{"formula": "Ac", "sg": "P6_3/mmc, hexagonal", "case": "no spin", "xc": "r2SCAN", "average volume per atom [A^3/atom]": 46.3}
{"formula": "Au2CdIn2", "sg": "P6_3/mmc, hexagonal", "xc": "r2SCAN", "average volume per atom [A^3/atom]": 23.1}
{"formula": "CoSi35C36", "sg": "P3m1", "xc": "r2SCAN", "average volume per atom [A^3/atom]": 10.3}
{"formula": "ScSb2", "sg": "I4/mcm, tetragonal", "xc": "r2SCAN", "average volume per atom [A^3/atom]": 25.0}
{"formula": "stolzite (PbWO4)", "xc": "r2SCAN+rVV10", "average volume per atom [A^3/atom]": 14.8, "experiment": "volume = 14.91 Å³/atom (1 K, diffraction)"}
{"formula": "Ca5Ge3", "sg": "I4/mcm, tetragonal", "xc": "r2SCAN+rVV10", "average volume per atom [A^3/atom]": 27.0, "experiment": "volume = 27.69 Å³/atom (diffraction)"}
{"formula": "Mg14CdZnO16", "sg": "P4/mmm", "xc": "r2SCANh", "average volume per atom [A^3/atom]": 9.5}
{"formula": "TaBSe", "sg": "Cmcm, orthorhombic", "xc": "r2SCAN+rVV10", "average volume per atom [A^3/atom]": 14.8}
{"formula": "CdSb4Se7", "sg": "P-3m1, trigonal", "xc": "r2SCAN+D4", "average volume per atom [A^3/atom]": 26.6}
{"formula": "spinel Y2CdSe4", "sg": "Fd-3m", "xc": "r2SCAN", "average volume per atom [A^3/atom]": 28.9}
{"formula": "2H-BaMnO3", "sg": "P6_3/mmc, hexagonal", "xc": "HSE06", "average volume per atom [A^3/atom]": 13.6, "experiment": "volume = 13.54 Å³/atom (diffraction)"}
{"formula": "MgSO4", "sg": "Pnma", "xc": "r2SCAN", "average volume per atom [A^3/atom]": 11.4, "experiment": "volume = 11.35 Å³/atom (diffraction)"}
{"formula": "Zn3BeS4", "sg": "R3m, rhombohedral", "xc": "r2SCAN", "average volume per atom [A^3/atom]": 18.3}
{"formula": "Sc15PdGe32", "sg": "Cm, monoclinic", "xc": "r2SCAN", "average volume per atom [A^3/atom]": 18.4}
{"formula": "CsDyBeTe3", "sg": "Cmcm, orthorhombic", "xc": "HSE06", "average volume per atom [A^3/atom]": 35.8}
{"formula": "Pu3Sb4", "sg": "I-43d, cubic", "xc": "r2SCAN+rVV10", "average volume per atom [A^3/atom]": 27.9}
{"formula": "La3SmFe4O12", "sg": "Pm, monoclinic", "xc": "r2SCAN+U", "average volume per atom [A^3/atom]": 12.1}
{"formula": "Zn3CoFe8O16", "sg": "P-4m2, tetragonal", "xc": "r2SCAN+U", "average volume per atom [A^3/atom]": 10.8}
{"formula": "Ba3Ga2N4", "sg": "Pnna, orthorhombic", "xc": "HSE06", "average volume per atom [A^3/atom]": 18.1, "experiment": "volume = 18.23 Å³/atom (diffraction)"}
{"formula": "Ba8V2ON8", "sg": "P-1, triclinic", "case": "no spin", "xc": "r2SCAN+rVV10", "average volume per atom [A^3/atom]": 20.3}
{"formula": "AgGa31Sb8As24", "sg": "R3m, rhombohedral", "xc": "r2SCAN", "average volume per atom [A^3/atom]": 24.3}
{"formula": "Al2GeSe", "sg": "P-4m2, tetragonal", "xc": "r2SCAN+rVV10", "average volume per atom [A^3/atom]": 23.5}
{"formula": "BaMg2O3", "sg": "Cmc2_1, orthorhombic", "case": "no spin", "xc": "r2SCAN", "average volume per atom [A^3/atom]": 15.1}
{"formula": "Ag2TiSe3", "sg": "C2/m, monoclinic", "xc": "r2SCAN", "average volume per atom [A^3/atom]": 22.3}